Calculated properties

[M06-SX] NaAgPtCl₆ (sodium silver platinum chloride) in No. 149: calculated smallest direct gap = 2.979 eV
[DFT-HSE06] HfVO4 in I41md (remark: doubtful: the cell and its end members may not have kept one structure): energy of mixing from VO2 and HfO2 in the P42/mnm structure = 43.08 meV/atom
[DFT-r2SCAN] AgInS2 in P3m1: volume = 24.9 Å³/atom; vs experiment: AgInS2 (R-3m): volume 19.76 Å³/atom (diffraction)
[DFT (LDA)] Ba₂MgCrO₆ (barium magnesium chromium oxide) in No. 225 (remark: doubtful: it includes the strain energy of another functional's geometry): energy of formation = -2.91 eV/atom